MACE-MPA-0 (machine-learned potential) gives Pd3Zn3As2 (space group Pmm2) (remark: without LO-TO splitting) a highest-frequency Γ mode without LO–TO splitting of 170 cm-1. vdW-DF-C09 gives Ru2Cl3Br3 (space group Amm2) (remark: without LO-TO splitting) a highest-frequency Γ mode without LO–TO splitting of 333 cm-1. PET-MAD-S 1.6+D3(BJ) (machine-learned potential) predicts that alpha-PbO (space group P4/nmm) (remark: without LO-TO splitting) has a highest-frequency Γ mode without LO–TO splitting of 418 cm-1. PET-OMat-S (machine-learned potential) gives MgVHg6 (space group P-6m2) (remark: doubtful: it relaxed to a cell whose proportions differ from the given one's by over 8%; without LO-TO splitting) a highest-frequency Γ mode without LO–TO splitting of 181 cm-1. PET-OMat-S (machine-learned potential) gives a nanosheet of BiSbSeTe2 (remark: without LO-TO splitting) a highest-frequency Γ mode without LO–TO splitting of 175 cm-1. LDA predicts that In2GaAsSb2 (space group P3m1) (pressurized to 1.5 GPa) (remark: without LO-TO splitting) has a highest-frequency Γ mode without LO–TO splitting of 225 cm-1. MACE-MPA-0 (machine-learned potential) predicts that ordered Pt2In0.5Ga0.5 (space group P-6m2) (remark: without LO-TO splitting) has a highest-frequency Γ mode without LO–TO splitting of 207 cm-1. r2SCAN gives SnS2 (space group Fd-3m) (+1% uniaxial strain along [110]) (remark: without LO-TO splitting) a highest-frequency Γ mode without LO–TO splitting of 321 cm-1. Experimentally, unstrained SnS2 (P-3m1) has a highest zone-centre phonon of 339 cm⁻¹ (single crystal, room-temperature far-infrared reflectivity). PBE predicts that ordered K0.6Na0.4Br (space group I4/mmm) (remark: without LO-TO splitting) has a highest-frequency Γ mode without LO–TO splitting of 155 cm-1. PET-OMAD-S (machine-learned potential) gives ordered Ga0.5Al0.5As0.5Sb0.5 (space group R3m) (biaxial ε∥ = +1.6%, (0001) plane) (remark: without LO-TO splitting) a highest-frequency Γ mode without LO–TO splitting of 348 cm-1. PBEsol predicts that silver(I) selenide (space group Pn-3m) (remark: without LO-TO splitting) has a highest-frequency Γ mode without LO–TO splitting of 275 cm-1. MACE-MPA-0 (machine-learned potential) predicts that ordered Na0.5Li0.5FeP (space group P4mm) (remark: without LO-TO splitting) has a highest-frequency Γ mode without LO–TO splitting of 356 cm-1. PBEsol predicts that ordered Cd0.5Zn0.5O (space group P-4m2) (+2.4% biaxial (001) strain at constant perpendicular cell length) (remark: without LO-TO splitting) has a highest-frequency Γ mode without LO–TO splitting of 459 cm-1. r2SCAN gives AgAu2Pt (space group F-43m) (remark: without LO-TO splitting) a highest-frequency Γ mode without LO–TO splitting of 153 cm-1. r2SCAN gives CdHgSSe (space group R3m) (-0.5% uniaxial strain along [0001]) (remark: without LO-TO splitting) a highest-frequency Γ mode without LO–TO splitting of 258 cm-1. PBEsol gives ordered ZnS0.5Se0.5 (space group R3m) (remark: without LO-TO splitting) a highest-frequency Γ mode without LO–TO splitting of 301 cm-1.